First-principles data

Sc4In3N7 in #12, neutral In vacancy (site 2 of 2), 42-atom cell | GGA-PBEsol (remark: doubtful: the moment doesn't fit the electron count, so bands are partly filled on this k-mesh) | cell spin magnetic moment: 1.632 μ_B | maximum site-projected spin moment: 0.198 μ_B
Ba2SrZrTi2O9 in #164 | rigid-ion Morse (force field) | volume per atom: 13 Å^3/atom
AgO in P42/mmc | GGA-PBEsol | DOS within ~0.2 eV of EF: 0.439 states/eV per atom | mean magnitude of the group velocity on the Fermi surface: 3.607 10⁵ m/s
Ta2VNb3C6 in #12 | revPBE | DOS within ~0.4 eV of EF: 0.377 states/eV per atom
monoclinic Co3Se4 | GGA-PBEsol | a-axis lattice constant: 11.53 Å | lattice parameter b: 3.518 Å | lattice parameter c: 6.051 Å | crystal density: 7.643 g/cm³ | average nearest-neighbor distance: 2.344 Å | β (conventional cell): 119.3 degrees [experiment: a = 12.1, b = 3.57, c = 6.18 Å (powder, diffraction, on the paper's own axes); Co3Se4 (bornhardtite, Fd-3m): density 6.166 g/cm³ (calculated from X-ray cell)]
LaCuOSe(100) surface in #129, 6.0 Å film | GGA-PBE (remark: doubtful: it includes the strain energy of another functional's geometry) | surface energy: 0.7 J/m²
diamond cubic Si in Fd-3m, (111) surface, 12.6 Å film, hydrogen-capped | HSEsol | theoretical lowest direct bandgap: 2.378 eV [experiment: bulk Si (Fd-3m): smallest direct gap 3.4 eV (298 K, at Γ)]
ordered Sn0.5Ge0.5O, two-dimensional (2D) nanosheet | PET-OMAD-S (machine-learned potential) (remark: doubtful: the cell and its end members may not have kept one structure) | alloy formation energy referenced to the corresponding SnO and GeO sheets: -10.95 meV atom⁻¹